{"formula": "GaAlN2", "sg": "P3m1", "xc": "PW91", "V/N [Å³ per atom]": 11.3}
{"formula": "silver(I) sulfide", "sg": "Pn-3m", "xc": "DFT-PBE", "min. optical phonon freq. at Γ (imag. as negative) [cm⁻¹]": 25.99}
{"formula": "Al3InSb4", "sg": "P-43m", "xc": "DFT-PBE", "remark": "doubtful", "static dielectric constant κ": 15.4}
{"formula": "FeNi2ZnAl2", "sg": "Pm", "xc": "DFT-PBE", "magnetic moment [μ_B/atom]": 0.06}
{"formula": "TlAlPAs", "sg": "Pmm2", "case": "at 1 GPa", "xc": "DFT-HSE06", "theoretical VBM–CBM gap [eV]": 0.58}
{"formula": "1T-VTe2", "sg": "P-3m1", "xc": "DFT-PBEsol", "magnetic moment [μ_B/atom]": 0.19}
{"formula": "niobium disulphide", "sg": "R-3m", "lab value": "NbS2 (3-layer polytype, R3m): highest zone-centre phonon = 450 cm⁻¹ (Raman spectroscopy)", "xc": "r2SCAN+rVV10", "remark": "without LO-TO splitting", "highest Γ-point phonon frequency [cm⁻¹]": 401}
{"formula": "YLaAl2O6", "sg": "P-3m1", "case": "on the lattice of YLuAl2O6", "xc": "DFT-r2SCAN", "remark": "doubtful", "electron band mass [mₑ]": 3.74}
{"formula": "CdPbTe2", "sg": "P3m1", "xc": "DFT-PBE", "theoretical VBM–CBM gap [eV]": 0.85}
{"formula": "MgZnO2", "sg": "Pmc21", "case": "+1.6% uniaxial strain along [100]", "xc": "PET-MAD-S 1.6 (machine-learned potential)", "strain energy per atom [meV atom⁻¹]": 1.141, "longitudinal stress in uniaxial tension (+) or compression (−) [GPa]": 1.930}
{"formula": "YSeH", "sg": "P-6m2", "case": "+1.5% biaxial strain in the (0001) plane", "xc": "DFT-PBE", "V/N [Å³ per atom]": 17.1}
{"formula": "RhNiAl2", "sg": "P4/mmm", "case": "-3.6% biaxial strain in the (001) plane", "xc": "DFT-r2SCAN", "V/N [Å³ per atom]": 12.3}
{"formula": "ZnTe", "sg": "F-43m", "lab value": "volume = 28.08 Å³/atom (diffraction)", "xc": "Stillinger-Weber (force field)", "V/N [Å³ per atom]": 28.4}
{"formula": "rock salt zinc(II) sulfide", "xc": "WC", "remark": "doubtful: it includes the strain energy of another functional's geometry", "ΔE relative to R3m (form 1) [meV atom⁻¹]": 270.2}
{"formula": "Bi2Se2Te", "case": "2D sheet", "xc": "DFT-PBE", "theoretical VBM–CBM gap [eV]": 1.08}
{"formula": "rock salt hafnium mononitride", "xc": "rSCAN", "DOS near EF (about ±0.2 eV) [states/eV per atom]": 0.299, "⟨vF⟩ [10⁵ m/s]": 11.07}
{"formula": "RuCo5", "sg": "P2/m", "case": "-1% uniaxial strain along [010]", "xc": "DFT-PBE", "DOS near EF (about ±0.2 eV) [states/eV per atom]": 1.398, "spin polarization P close to the Fermi level [%]": -44.89, "largest local magnetic moment (spin contribution) [Bohr magnetons]": 1.727, "strain energy per atom [meV atom⁻¹]": 1.034, "longitudinal stress in uniaxial tension (+) or compression (−) [GPa]": -2.905}
{"formula": "ZnGe2HfO5", "sg": "P3m1", "xc": "HSE06@PBE", "theoretical minimum vertical band gap [eV]": 2.049}
{"formula": "TiPt3Si3Ge", "sg": "Pm", "case": "+2% uniaxial strain along [010]", "xc": "DFT-PBEsol", "DOS near EF (about ±0.2 eV) [states/eV per atom]": 0.536}
{"formula": "SnCSi6", "sg": "R3m", "xc": "PET-OMAD-S (machine-learned potential)", "stiffness matrix element C44 [GPa]": 44.96}
{"formula": "AlB5N6", "sg": "P-6m2", "xc": "DFT-HSE06", "theoretical VBM–CBM gap [eV]": 4.98}
{"formula": "barium germanate", "sg": "R32", "case": "on the lattice of PbGeO3", "xc": "PBE+D3", "theoretical VBM–CBM gap [eV]": 1.31}
{"formula": "tsumoite (bismuth monotelluride)", "case": "-1.2% biaxial strain in the (0001) plane", "lab value": "unstrained BiTe (P-3m1): volume = 33.94 Å³/atom (diffraction)", "xc": "PBE+D3(BJ)", "V/N [Å³ per atom]": 33.3}
{"formula": "FeCo3Ni2", "sg": "P3m1", "case": "on the lattice of FeCo3Pd2", "xc": "DFT-PBEsol", "DOS near EF (about ±0.4 eV) [states/eV per atom]": 1.233, "spin polarization P close to the Fermi level [%]": -69.46, "largest local magnetic moment (spin contribution) [Bohr magnetons]": 2.707}
{"formula": "Pt2AuAg", "sg": "Pmm2", "xc": "SevenNet-0 (machine-learned potential)", "isotropic shear modulus μ (Hill approximation) [GPa]": 31.96, "aggregate Young's modulus Y (VRH) [GPa]": 90.32, "νH": 0.413, "speed of sound (longitudinal, polycrystalline) [km/s]": 3.534, "isotropic aggregate VS [km/s]": 1.359, "elastic Debye temperature θD [K]": 179.6}
{"formula": "BST50", "sg": "Fm-3m", "case": "+3% uniaxial strain along [111]", "xc": "rigid-ion Morse (force field)", "V/N [Å³ per atom]": 12.7}
{"formula": "cesium thallium trichloride", "sg": "Fm-3m", "case": "+1% uniaxial strain along [111]", "xc": "DFT-PBE", "V/N [Å³ per atom]": 36.5}
{"formula": "In3PAsSb", "sg": "P3m1", "xc": "DFT-PBEsol", "remark": "doubtful", "stiffness matrix element C13 [GPa]": 30.60, "stiffness matrix element C33 [GPa]": 100.4, "stiffness matrix element C44 [GPa]": 21.83}
{"formula": "Ge4STe3", "sg": "Pm", "xc": "optB88-vdW", "remark": "doubtful", "electron band mass [mₑ]": 0.22}
{"formula": "In7P", "sg": "P-6m2", "xc": "TPSS", "remark": "doubtful", "DOS near EF (about ±0.2 eV) [states/eV per atom]": 0.512}
{"formula": "LuYAl2O6", "sg": "P-3m1", "case": "on the lattice of LaYAl2O6", "xc": "DFT-PBEsol", "theoretical VBM–CBM gap [eV]": 3.05}
{"formula": "cesium hexachlorozirconate", "sg": "Fm-3m", "lab value": "a = 10.43 Å (K2PtCl6 type (J1_1)), density = 3.33 g/cm³ (cubic)", "xc": "DFT-PBEsol", "lattice parameter along the a axis [Å]": 10.41, "crystallographic density Dx [g/cm³]": 3.352, "average nearest-neighbour interatomic distance [Å]": 2.733}